compound  space group  functional  remark  result  experiment
K<sub>2</sub>S<sub>3</sub>O<sub>10</sub>  C2  HSE06  -  computed minimum direct energy gap 7.24 eV  -
Cs<sub>3</sub>Sb<sub>2</sub>Br<sub>9</sub>  P-3m1  r2SCAN+rVV10  -  computed minimum direct energy gap 2.02 eV  optical gap 2.3 eV (trigonal)
SrIBr  P-62m  HSE06  -  computed minimum direct energy gap 4.60 eV  SrIBr (Pnma): optical gap 5.7 eV (78 K)
Rb2GeS3  C2/m  HSE06  -  computed minimum direct energy gap 3.48 eV  -
Ba3Sb2  P-3m1  r2SCAN+rVV10  -  computed minimum direct energy gap 0.76 eV  -
ErCl<sub>3</sub>  Pnma  HSE06  4f levels left out  computed minimum direct energy gap 5.54 eV  -
NaYVO<sub>4</sub>  P-42<sub>1</sub>m  r2SCAN+U  -  computed minimum direct energy gap 1.65 eV  -
BaSb2O6  P63/mcm  r2SCANh  -  computed minimum direct energy gap 5.04 eV; density 5.62 g/cc; decomposition energy (negative if stable) -159 meV atom⁻¹  -
RbTaSe<sub>3</sub>  P6<sub>3</sub>mc  HSEsol  -  computed minimum direct energy gap 0.33 eV; density 5.82 g/cc  -
Rb<sub>2</sub>MgHfS<sub>4</sub>  C2  HSEsol  -  computed minimum direct energy gap 4.06 eV; density 3.34 g/cc; decomposition energy (negative if stable) 109 meV atom⁻¹  -
K<sub>3</sub>BiBr<sub>6</sub>  P2<sub>1</sub>/c  HSE06  -  computed minimum direct energy gap 4.51 eV  -
Li<sub>3</sub>AgC<sub>4</sub>  R32  HSE06  -  computed minimum direct energy gap 4.38 eV  -